Computed values

Within PBEsol, SnSiO4 in #150 (cell parameters taken from GeSiO4) is found to have an electron effective mass m* of 0.41 mₑ.
Within PBE, rock-salt hafnium carbide (uniaxial [001] strain of +2%, laterally clamped) is found to have an average nearest-neighbor distance of 2.324 Å, a minimum first-shell coordination distance d_min of Hf of 2.324 Å and a largest Hf–ligand distance in the first coordination shell of 2.370 Å.
Within SevenNet-0 (machine-learned potential), ZrHfPb2O6 in #225 is found to have a lowest q = 0 optical phonon frequency ν_opt (minus sign if imaginary) of -175.2 cm-1.
Mg4Zn3O7 in C2/m (C2/m order with 52% unlike pairs) was studied in MACE-MPA-0 (machine-learned potential), where its lowest q = 0 optical phonon frequency ν_opt (minus sign if imaginary) equals 122.1 cm-1.
Ba2PSbS6 in #225 was studied in PBEsol, where its density of states within about 0.2 eV of the Fermi energy equals 0.451 states/eV per atom.
A sheet of Sb2Se3 was studied in PBEsol, where its lowest q = 0 optical phonon frequency ν_opt (minus sign if imaginary) equals 52.49 cm-1.
Within PBEsol, Ni2Pd in #139 (FM) is found to have a density of states within about 0.4 eV of the Fermi energy of 1.520 states/eV per atom, a degree of spin polarisation around EF of -66.50 % and a max. atomic spin moment ms of 0.781 Bohr magnetons.
A sheet of W2S3Se was studied in LDA (remark: doubtful), where its VBM depth below vacuum equals 5.99 eV.
V3MgSr5O12 in #157 was studied in PBE+U, where its net spin moment equals 0.14 μB per atom.
Within rigid-ion Morse (force field), Zn5MgO6 in #157 ((10-10) in-plane biaxial strain of +2%) is found to have a strain energy per atom of 4.768 meV per atom and a ⟨σ∥⟩ (tension positive) of 3.404 GPa.
Within LDA, PbSi2S in #8 (P = 3 GPa) is found to have a density of states within about 0.4 eV of the Fermi energy of 0.276 states/eV per atom.
Within PW91+U, GeSiO4 in #65 is found to have a theoretical Eg of 2.73 eV.
Within WC, a sheet of W4Te3S5 (ε_biax = +1.5% in plane) is found to have a theoretical Eg of 0.00 eV.
KTiPCl in R3m (on the lattice of KTiPBr) was studied in LDA, where its density of states within about 0.2 eV of the Fermi energy equals 0.586 states/eV per atom, its mean Fermi velocity ⟨vF⟩ equals 0.906 10⁵ m/s, its degree of spin polarisation around EF equals 79.12 % and its max. atomic spin moment ms equals 0.674 Bohr magnetons.
Within PBEsol, GaInYN3 in #12 is found to have an atomic volume of 12.3 Å³/atom.
MnNbZr in #74 (uniaxial [001] strain of +1.6%, laterally clamped) was studied in PW91, where its density of states within about 0.2 eV of the Fermi energy equals 0.900 states/eV per atom, its degree of spin polarisation around EF equals 14.85 % and its max. atomic spin moment ms equals 0.680 Bohr magnetons.
Within MACE-MPA-0 (machine-learned potential), TaNiO4 in #65 (remark: without LO-TO splitting) is found to have a maximum zone-center phonon frequency (no LO-TO splitting) of 697 cm-1.
TiSi5C6 in #156 (under uniaxial strain of -0.5% in the [11-20] direction) was studied in PBEsol, where its lattice parameter a equals 3.111 Å, its lattice constant c equals 15.46 Å, its mass density equals 3.346 g cm⁻³, its average nearest-neighbor distance equals 1.899 Å, its minimum first-shell coordination distance d_min of Ti equals 1.977 Å and its largest Ti–ligand distance in the first coordination shell equals 2.060 Å.
Within PBE, antiperovskite GaMn3C in #221 is found to have a density of states within about 0.2 eV of the Fermi energy of 0.761 states/eV per atom, a degree of spin polarisation around EF of -40.02 %, a modulus of rigidity (Hill average) of 120.8 GPa, a VRH-averaged elastic modulus E of 304.9 GPa, a C11 of 439.5 GPa and a C12 of 100.1 GPa.
Within rev-vdW-DF2, ScGeSbTe4 in #119 is found to have a theoretical Eg of 0.00 eV.
MnP-type chromium phosphide was studied in RPBE, where its density of states within about 0.2 eV of the Fermi energy equals 0.902 states/eV per atom.
Within PBEsol, Hg2LaMg in #225 (uniaxial [110] strain of +2%, laterally clamped) is found to have a density of states within about 0.2 eV of the Fermi energy of 0.509 states/eV per atom and a mean Fermi velocity ⟨vF⟩ of 7.061 10⁵ m/s.
Co2BeSi in #225 (cell parameters taken from MnCo2Si) was studied in r2SCAN, where its density of states within about 0.2 eV of the Fermi energy equals 0.491 states/eV per atom, its mean Fermi velocity ⟨vF⟩ equals 3.537 10⁵ m/s, its degree of spin polarisation around EF equals 61.75 % and its max. atomic spin moment ms equals 0.298 Bohr magnetons.
PbGeSi2O8 in #12 was studied in PBEsol, where its ⟨d⟩ from the Pb site to its 6 NNs equals 2.112 Å.
Ti2TaN3 in Immm was studied in LDA, where its density of states within about 0.2 eV of the Fermi energy equals 0.410 states/eV per atom.
Within rigid-ion Morse (force field), Co5Mg3O8 in #6 (remark: not the ground state; without LO-TO splitting) is found to have a maximum zone-center phonon frequency (no LO-TO splitting) of 629 cm-1.
TiHfLaKO6 in #216 was studied in r2SCAN, where its enthalpy of formation equals -3.45 eV per atom.
diamond cubic silicon was studied in r2SCAN, where its atomic volume equals 20.2 Å³/atom. When it is measured, the volume is 20.02 Å³/atom (298 K, diffraction).
A sheet of SbVC2 (ε_biax = +1.2% in plane) was studied in PBEsol, where its strain energy per atom equals 4.362 meV per atom and its mean in-plane stress (σxx + σyy)/2 (negative in compression) equals 2.671 N/m.
bcc tantalum was studied in PW91, where its bulk modulus B equals 204 GPa. Experimentally, it has a bulk modulus of 192 GPa (bcc, single crystal, 300 K, adiabatic).
Within PBEsol, Pd4GeSi in #187 is found to have a density of states within about 0.2 eV of the Fermi energy of 0.493 states/eV per atom.
Within PBEsol, Hg2MgSTe2 in #156 is found to have a modulus of rigidity (Hill average) of 12.98 GPa, a VRH-averaged elastic modulus E of 35.41 GPa, a C11 of 64.52 GPa, a C12 of 34.70 GPa, a C13 of 30.49 GPa and a C33 of 70.01 GPa.